DFT results

With TASK, we obtain for a neutral W monovacancy in tungsten molybdenum nitride (WMo5N6) [R32, rhombohedral] (48-atom host supercell) a density of states within about 0.4 eV of the Fermi energy of 0.463 states/eV per atom. With r²SCAN, we obtain for the (100) surface of β-BiFeO3 [Pnma] (8.3 Å film) (remark: not the ground state) an E_surf of 0.7 J m⁻². Calculations on HfSTe [P3m1, trigonal] with TM (remark: doubtful: it includes the strain energy of another functional's geometry) yield a ΔEf of -1.3 eV per atom. Calculations on the (110) surface of TiNiCuAl [F-43m] (8.3 Å film) with EAM (force field) yield an E_surf of 1.4 J m⁻². With r²SCAN+SOC, we obtain for a neutral Pt vacancy in Ti3Pt2PdZn2Al [Amm2] (27-atom cell) a density of states within about 0.4 eV of the Fermi energy of 0.709 states/eV per atom. Calculations on a neutral Al vacancy (site 1 of 4) in ScAlN2 [Pm] (32-atom cell) with OFR2 (remark: doubtful: the moment doesn't fit the electron count, so bands are partly filled on this k-mesh) yield a total spin magnetic moment of the cell of 2.053 Bohr magnetons and a maximum local spin moment of 0.482 Bohr magnetons. With GGA-PBEsol, we obtain for the (0 0 1) face of Co-Pt-Ni compound CoPt5Ni6 [Immm, orthorhombic] (11.2 Å thick) a density of states within about 0.2 eV of the Fermi energy of 1.409 states/eV per atom, a spin polarization around the Fermi energy of -55.75 % and a maximum local spin moment of 1.948 Bohr magnetons. With HSE, we obtain for palladium telluride (Pd2Te3) [P-3m1, trigonal] a density of states within about 0.4 eV of the Fermi energy of 0.434 states/eV per atom. With HISS+SOC, we obtain for ordered Mg0.4Zn0.6S0.8Se0.2(0 1 0) surface [Cm, monoclinic] (3.9 Å thick) an ionization potential of 7.3 eV. With r²SCAN, we obtain for the (0 0 1) face of titanium tungsten carbide (Ti2W2C3) [C2/m, monoclinic] (10.3 Å thick) an electron work function of 4.1 eV. Calculations on a S dopant on a Te site in Sc2SbTe [P4/mmm, tetragonal] (substituted fraction x = 1/8) with GGA-PBEsol yield a substitution energy E_sub of -1.4 eV. Calculations on GaAl2P2Sb(0 1 0) surface [Cm, monoclinic] (8.0 Å thick) with HSE yield a mean nearest-neighbour (NN) spacing of 2.388 Å, a distance between the top and bottom atomic planes of the slab of 6.956 Å and a min. internuclear distance of 2.318 Å. Calculations on a neutral Pd vacancy (site 6 of 7) in Pt2Pd13 [P-1] (30-atom cell) with r²SCAN yield a mean outward displacement of first-shell atoms from the defect site of -0.047 Å and a maximum change in position of a host atom of 0.072 Å. With DFT-LDA, we obtain for As substituting for Mg in MgO2 [Pa-3] (1 in 16) (remark: doubtful: the cell's symmetry or starting geometry may have kept it from a lower structure) a maximum local spin moment of 0.109 Bohr magnetons. Calculations on LaRhBN(0 0 1) surface [P4/nmm, tetragonal] (7.5 Å thick) with MS0 yield an electron work function of 1.7 eV. With HSE, we obtain for the (10-11) surface of KSnF3 [R-3] (16.0 Å film) a calculated electronic band gap of 4.7 eV. With r²SCAN+SOC, we obtain for a neutral Bi vacancy in Bi3Se3O [P63/m] (28-atom cell) (remark: doubtful) a density of states within about 0.4 eV of the Fermi energy of 0.197 states/eV per atom. With HSE, we obtain for Nb6CN2 [P-31m, trigonal] a density of states within about 0.2 eV of the Fermi energy of 0.280 states/eV per atom. Calculations on the (11-20) face of PbSnO3 (lead metastannate) [R-3, rhombohedral] (8.2 Å thick) with GGA-PBEsol yield an E_surf of 0.7 J m⁻². With SG4, we obtain for a Sb dopant on a Sn site in titanium tin selenide (TiSnSe4) [P-3m1, trigonal] (substituted fraction x = 1/6) (remark: doubtful: it includes the strain energy of another functional's geometry) a substitution energy E_sub of 0.7 eV. With HSE, we obtain for a Cr dopant on a Ni site in spinel nickel germanate (substituted fraction x = 1/8) (remark: doubtful: the moment doesn't fit the electron count, so bands are partly filled on this k-mesh) a calculated widest gap in the density of states around EF of 2.945 eV, a calculated HOMO-LUMO energy gap ΔEHL of 0.000 eV, a total spin magnetic moment of the cell of 17.25 Bohr magnetons and a maximum local spin moment of 3.241 Bohr magnetons. Calculations on neutral Ta on the Rh site in Ta-Rh compound Ta3Rh [Pm-3n, cubic] (Rh-rich environment, 32 atoms per supercell) with MACE-MPA-0 (machine-learned potential) yield an E_f of 1.9 eV. Experimentally, undoped Ag3PS4 (Pmn21) has a band gap of 2.43 eV (powder, diffuse reflectance). Calculations on a Ta dopant on an Ag site (site 1 of 2) in Ag3PS4 (silver thiophosphate) [Pmn21, orthorhombic] (substituted fraction x = 1/12) with r²SCAN yield a calculated widest gap in the density of states around EF of 0.642 eV and a calculated HOMO-LUMO energy gap ΔEHL of 0.642 eV. With SG4, we obtain for a neutral native Ga interstitial in Ba-In-Ga-Sn compound Ba2In3Ga4Sn [P-4m2, tetragonal] (30-atom supercell, elemental reference states) (remark: doubtful: it includes the strain energy of another functional's geometry) an E_f of 1.4 eV.